First-principles data

| compound | space group | case | method | remark | result | lab value |
|---|---|---|---|---|---|---|
| SnCO4 | #82 | - | DFT-PBE | - | calculated direct band gap 3.226 eV | - |
| A-site-ordered perovskite BaLaCo2O6 | #123 | [001]–[110] shear strain: +1.5% | DFT-PBE | - | DOS within ~0.2 eV of EF 0.823 states/eV per atom; spin polarization around the Fermi energy -75.70 %; largest atomic spin magnetic moment 1.713 μ_B; energy difference ΔE with respect to the unstrained lattice 0.809 meV/atom; shear component of the stress tensor 1.480 GPa | - |
| CdZn3S3Se | Cm | -0.8% biaxial strain in the (001) plane | DFT (LDA) | - | harmonic mean of the directional hole effective masses 0.315 mₑ; energy difference ΔE with respect to the unstrained lattice 0.809 meV/atom; average in-plane stress (tensile positive) -0.796 GPa | - |
| wurtzite cadmium selenide | #186 | uniaxially strained by -2% along [0001] | DFT-PBEsol | without LO-TO splitting | highest optical phonon frequency at Γ 190 cm-1 | - |
| TiFePd3Ni3 | P-4m2 | - | SevenNet-l3i5 (machine-learned potential) | - | lowest zone-centre optic mode frequency (negative when imaginary) 86.65 cm-1 | - |
| Ni10Zn3Si3 | #38 | (010) plane strained biaxially by -0.75% | DFT-PBEsol | - | longest Ni bond length in the first coordination shell 2.780 Å; perpendicular strain ε⊥ along the (010) normal 1.138 % | - |
| Cr6ZnGeC2 | #123 | - | MACE-MPA-0 (machine-learned potential) | - | cell volume per atom 11.4 Å^3/atom | - |
| Hf3ZrSe8 | #115 | - | SevenNet-0 (machine-learned potential) | - | C44 8.91 GPa; isotropic Poisson ratio (VRH) 0.415; longitudinal sound velocity vl (polycrystalline) 4.028 km s⁻¹; transverse wave speed cT in a polycrystalline solid 1.532 km s⁻¹; Debye temperature (elastic) 180.5 K | - |
| HfZr3N4 | #12 | uniaxially strained by -2% along [100] | DFT-r2SCAN | - | longest Zr bond length in the first coordination shell 2.311 Å; mean lateral strain ε_lat 0.589 % | - |
| SbGaPAs | #160 | - | PET-MAD-S 1.6 (machine-learned potential) | - | C11 103.6 GPa; C12 27.66 GPa; C13 5.41 GPa; C33 31.38 GPa; C44 -2.40 GPa | - |
| ZnSiN2 (zinc silicon nitride) | #156 | - | DFT-r2SCAN | doubtful: it includes the strain energy of another functional's geometry | heat of formation -0.59 eV per atom | - |
| chalcopyrite InGaP2 | I-42d | - | HSE06@PBE | - | calculated direct band gap 1.949 eV | InGaP2 (alloy, F-43m): band gap 1.9 eV (295 K) |
| Ga2NP | #115 | - | GW (G0W0@PBE) | - | calculated energy gap 1.08 eV | - |
| In2NAs | #160 | uniaxially strained by +2% along [0001] | DFT-PBEsol | - | cell volume per atom 21.4 Å^3/atom | - |
| Cd3Zn2S3Se2 | #160 | - | DFT (LDA) | - | harmonic mean of the directional hole effective masses 0.246 mₑ | - |
| CSi3O8 | #65 | - | DFT-PBEsol | without LO-TO splitting | highest optical phonon frequency at Γ 954 cm-1 | - |